crystal, space group, system, method, remark, result, observed
TiTaO4, P-421m, -, PBE, -, magnetization M 0.15 μB/atom, -
ReO3, P6322, -, PBEsol, -, heat of formation -1.63 eV/atom, "ReO3 (Pm-3m): formation enthalpy = -589.1 kJ/mol, or -1.526 eV/atom (298 K)"
TiWSi2, Imm2, uniaxial strain ε = +1% along [001], PBEsol, -, first-shell W bond distance (max.) 3.080 Å; average lateral strain -0.263 %, -
Ni6PtFe, Pmm2, +2% (010) biaxial strain, EAM (force field), -, ΔE vs. the undeformed cell 7.988 meV atom⁻¹; average in-plane stress (tensile positive) 5.716 GPa, -
InGaAs2, R-3m, -, PBE, -, unit-cell parameter a 3.945 Å; unit cell dimension c 19.29 Å; crystallographic density Dx 6.409 g/cm3; average nearest-neighbor distance 2.748 Å; min. As–1NN distance 2.705 Å; first-shell As bond distance (max.) 2.875 Å, -
SiC, P3m1, +2% uniaxial strain along [0001], GW (G0W0 from PBE), -, theoretical smallest direct gap 3.787 eV, "unstrained SiC (3C, F-43m): smallest direct gap = 6.0 eV (298 K)"
TiBaO3, Pm-3m, constrained to the SrTiO3 lattice, TPSS, -, theoretical smallest direct gap 2.000 eV, "unstrained TiBaO3 (Pm-3m): band gap = 3.41 eV (thermal gap from high-temperature equilibrium conductivity (above 600 C), conductivity minimum vs PO2)"
SnMgN2, P3m1, constrained to the MgGeN2 lattice, HSE06, -, theoretical energy band gap 1.39 eV, "unstrained SnMgN2 (alloy, Fm-3m): band gap = 2.3 eV"
Ag3CuCl2Br2, R-3m, -, PET-OMAD-S (machine-learned potential), -, volume per atom 20.3 Å3/atom, -
ordered NbAs0.5P0.5, Cm, -, LDA, -, heat of formation -0.92 eV/atom, -
ZrWSe5, I4mm, at 3 GPa, LDA, doubtful, mean density of states in a window of roughly ±0.2 eV centred on EF 0.547 states/eV per atom, -
3R-MoS2, R3m, -3% biaxial strain in the (0001) plane, PET-MAD-S 1.6+D3(BJ) (machine-learned potential), -, volume per atom 16.9 Å3/atom, unstrained MoS2 (R3m): volume = 17.73 Å³/atom (diffraction)